Computed values

crystal & symmetry & system & measured & functional & remark & result \\
\hline
Zr$_{2}$Hf$_{4}$RbN$_{7}$ & R$\bar{3}$m & - & - & r²SCAN & - & magnetic moment 0.00 μB/atom \\
SnMgLi$_{2}$Se$_{4}$ & Pmn2$_{1}$ & - & band gap = 2.62 eV (orthorhombic diamond-like, powder, 300 K, UV-vis-NIR diffuse reflectance) & HSE06 & - & computed min. direct gap 2.64 eV; computed fundamental gap including spin–orbit effects 2.53 eV \\
CrC7O5NHF2 & P-1 & - & - & HSE06 & - & computed energy band gap 4.61 eV \\
Ac$_{2}$O$_{2}$CN$_{2}$ & Cmce & - & - & r²SCAN & - & ion-clamped dielectric constant (r²SCAN) 4.01 \\
ZrCuRbTeSe$_{2}$ & Cmcm & - & - & r²SCAN+rVV10 & - & magnetic moment 0.00 μB/atom \\
Sr$_{9}$O$_{8}$S & P$\bar{3}$m1 & - & - & r²SCAN & - & V/N 18.1 Å³ per atom \\
AgIn$_{7}$Ge$_{7}$O$_{28}$S & P1 & (10$\bar{2}$) surface & - & r²SCAN & may be polar & E$_{surf}$ 1.06 J/m^2 \\
Ti$_{14}$Na$_{3}$N$_{18}$ & P$\bar{3}$1m & - & - & r²SCAN & - & density 4.50 g cm⁻³; cohesive energy 6.07 eV per atom; D(E$_{F}$) 0.273 per eV per atom \\
TaCr$_{11}$Ca$_{12}$O$_{48}$ & C222 & - & - & r²SCAN+U & - & density 3.35 g cm⁻³; energy relative to the most stable decomposition products 34 meV per atom \\
CuP$_{3}$ & I$\bar{4}$2d & - & - & r²SCAN & - & V/N 17.1 Å³ per atom \\
MgCuAgSiTe$_{3}$Se & Pc & - & - & r²SCAN+rVV10 & - & V/N 27.5 Å³ per atom \\
Hf3BN & Pnma & (101) surface & - & r²SCAN & - & work function 3.66 eV \\
Er$_{3}$TbBr$_{6}$ & P2/m & - & - & r²SCAN+rVV10 & 4f levels left out & computed energy band gap 0.80 eV \\
calcite-type ScBO$_{3}$ & R$\bar{3}$c & - & - & r²SCAN & - & magnetic moment 0.00 μB/atom \\
Li$_{3}$Cu(SO$_{4}$)$_{2}$·2H$_{2}$O & P1 & - & - & an optimally tuned hybrid with spin-orbit coupling & - & computed energy band gap 6.69 eV \\
ReMoO$_{6}$ & Fm$\bar{3}$m & - & - & r²SCAN & - & density 5.88 g cm⁻³; energy relative to the most stable decomposition products 24 meV per atom; cohesive energy 5.67 eV per atom; D(E$_{F}$) 0.16 per eV per atom \\
Zr$_{3}$ScO$_{4}$ & Pm$\bar{3}$m & - & - & r²SCAN & - & magnetic moment 0.00 μB/atom \\
LiV7O16 & Pm & - & - & r²SCAN & the magnetic order is undecided & largest site-resolved magnetic moment 1.07 Bohr magnetons; magnetisation μ$_{0M}$ 0.17 T; magnitude of the spin polarisation of the Fermi-level density of states 100 %; FM stabilisation energy against the most favourable competing order 2 meV per magnetic atom \\
La2ReO5 & I4/m & - & - & HSE06 & - & computed energy band gap 2.11 eV \\
SnMgP$_{2}$ & Pna2$_{1}$ & - & - & HSE06 & - & V/N 25.0 Å³ per atom \\
Al$_{2}$AgAsS$_{2}$ & Cmc2$_{1}$ & - & - & HSE06 & - & p-type Fermi surface complexity factor calculated with the HSE06 hybrid functional 2.7; smallest principal hole effective mass (HSE06) 0.19 mₑ; largest principal hole effective mass (HSE06) 7.26 mₑ; smallest HSE06 direct gap between the top two valence bands near the band edge 0.32 eV; assured p-type complexity factor at the HSE06 level 2.7; assured m*$_{DOS}$,h (HSE06) 0.93 mₑ \\
AsSe$_{2}$ & C2 & - & - & HSE06 & - & computed energy band gap 1.75 eV \\
Zn$_{2}$Pt$_{6}$Ni & I4/mmm & - & - & r²SCAN & the magnetic order is undecided & largest site-resolved magnetic moment 1.11 Bohr magnetons; magnetisation μ$_{0M}$ 0.16 T; magnitude of the spin polarisation of the Fermi-level density of states 18 %; FM stabilisation energy against the most favourable competing order 3 meV per magnetic atom \\
Zr7RhInAl & P4/mmm, No. 123 & - & - & r²SCAN & - & formation energy -0.37 eV per atom \\
Cu$_{3}$PSe$_{2}$S$_{2}$ & Pmn2$_{1}$ & - & - & r²SCAN & - & formation energy -0.29 eV per atom \\
AlTi$_{3}$C$_{4}$ & Pm$\bar{3}$m & - & - & r²SCAN & - & density 4.52 g cm⁻³; energy relative to the most stable decomposition products 233 meV per atom; cohesive energy 6.56 eV per atom; D(E$_{F}$) 0.35 per eV per atom \\
TaSc$_{4}$N$_{5}$ & Immm & (010) surface & - & r²SCAN & - & work function 2.14 eV \\
Sn$_{2}$Th$_{2}$Sr$_{3}$As$_{6}$ & P$\bar{3}$m1 & - & - & HSEsol & - & V/N 28.1 Å³ per atom \\
Al$_{4}$Cu$_{3}$YO$_{12}$ & Im$\bar{3}$ & - & - & B3LYP & - & computed min. direct gap 3.20 eV; density 5.26 g cm⁻³; energy relative to the most stable decomposition products 85 meV per atom \\
CuCo$_{2}$Te & P4mm & - & - & r²SCAN & the magnetic order is undecided & magnetic moment 0.00 μB/atom \\
GaZn$_{3}$OF$_{7}$ & Imm2 & - & - & HSE06 & - & formation energy -2.42 eV per atom \\
Al$_{2}$Te$_{2}$S & Imm2 & - & - & r²SCAN+rVV10 & - & formation energy -0.73 eV per atom \\